Simulation summary

With r2SCAN+U, we obtain for Li6 Ni13 O32 Si6 (No. 2) a calculated Eg of 0.17 eV.
Calculations on B1 H6 Li1 (No. 109) with HSE yield a calculated Eg of 8.03 eV.
With HSE, we obtain for Ag2BeI4 (I-42m) a calculated Eg of 3.47 eV.
Calculations on Cs2Ba3SiCl4 (Immm) with HSEsol yield a calculated Eg of 0.44 eV.
Calculations on CH3BF2 (No. 11) with HSE yield a calculated Eg of 9.05 eV.
In experiments on Mn2 O3 (ζ, perovskite, P-1), the band gap is 0.45 eV (direct). With r2SCAN+U, we obtain for Mn2 O3 (No. 44) a calculated Eg of 0.00 eV.
With r²SCAN, we obtain for Ni4 Y1 Zn1 (No. 187) a calculated Eg of 0.00 eV.
When Be1 Ge1 N2 (Pmc21) is measured, the band gap is 4.9 eV (powder, diffuse reflectance). Calculations on Be1 Ge1 N2 (No. 6) with HSE yield a calculated Eg of 4.83 eV.